{"compound": "tetragonal SrSc5As5S", "space_group": "P4/mmm", "method": "r²SCAN", "volume [Å³ per atom]": 21.7}
{"compound": "rhombohedral Ca3LaSb3 (11-23) surface", "space_group": "R-3", "method": "r²SCAN+rVV10", "surface energy [J/m²]": 0.64}
{"compound": "tetragonal Mg2NiMnO4", "space_group": "P4/mmm", "method": "r²SCAN+U", "largest atomic moment [μB]": 4.15, "magnetisation [T]": 0.00, "lead of parallel spins over the best other order [meV per magnetic atom]": -91}
{"compound": "AsS", "space_group": "Pbcn", "method": "r²SCAN+rVV10", "bulk modulus [GPa]": 24, "experiment": "AsS (P21/c): bulk modulus 8.1 GPa (energy-dispersive X-ray diffraction)"}
{"compound": "Nb2PtTe6", "space_group": "C2/m", "system": "(20-1) surface", "method": "r²SCAN+D4", "surface energy [J/m²]": 0.16}
{"compound": "trigonal W5Mo4S30 (0001) surface", "space_group": "P3", "system": "against: water", "method": "r²SCAN+rVV10", "semilocal ionisation energy [eV]": 5.84, "semilocal electron affinity [eV]": 4.01}
{"compound": "KSc3As2Te2", "space_group": "R-3m", "method": "r²SCAN", "density [g/cm³]": 4.66, "energy above competing phases [meV/atom]": 49, "cohesive energy [eV/atom]": 4.39, "states at Fermi level [per eV per atom]": 0.11}
{"compound": "orthorhombic GdAlO3", "method": "r²SCAN", "mean surface energy of the equilibrium shape [J/m²]": 1.65, "share of the equilibrium shape on its main form of face [%]": 60, "flatness of the equilibrium shape": 1.05, "elongation of the equilibrium shape": 1.05, "sphericity of the equilibrium shape": 0.92, "formation energy of a 5 nm particle [eV per atom]": -3.441}